Calculated properties

AgZrS₂ (space group R3m), constrained to the LiZrS₂ lattice; DFT (PBE) (remark: without LO-TO splitting); highest zone-center phonon 339 cm-1
YZn (space group R3̄m); PET-OMAD-S (machine-learned potential); shear modulus (Hill average) 14.80 GPa; Young's modulus (Hill average) 40.45 GPa; energy relative to the CsCl type structure 276.5 meV/atom; Poisson's ratio (Hill average) 0.366; longitudinal speed of sound in a polycrystal 3.631 km/s; transverse speed of sound in a polycrystal 1.667 km/s
Fe₂HfSi₂ (space group Pbcm), (100) plane strained biaxially by -4.5%; DFT (PBE); calculated band gap 0.0 eV
KCo₂In₉ (space group P6/mmm); DFT (PBE); volume 24 Å³/atom [expt.: volume 23.63 Å³/atom (293 K, diffraction)]
Al₄NPAs₂ (space group Cm), (001) plane strained biaxially by -3%; r2SCAN meta-GGA; calculated smallest direct gap 0.320 eV
rutile GeO₂ (space group P4₂/mnm), ε_[100] = +1.6%, uniaxial; HSE06@PBE; calculated smallest direct gap 2.934 eV [expt.: unstrained GeO2 (rutile, P42/mnm): band gap 4.68 eV (10 K, optical absorption)]
InAlPAs (space group Pmm2); GW (G0W0@LDA); calculated band gap 1.2 eV
cubic BaF₂, ε_[111] = -0.8%, uniaxial; DFT (PBE); lowest optical phonon at the zone centre (negative if imaginary) 164.5 cm⁻¹; mean electronic relative permittivity 2.335 [expt.: unstrained BaF2 (Fm-3m): electronic permittivity 2.15]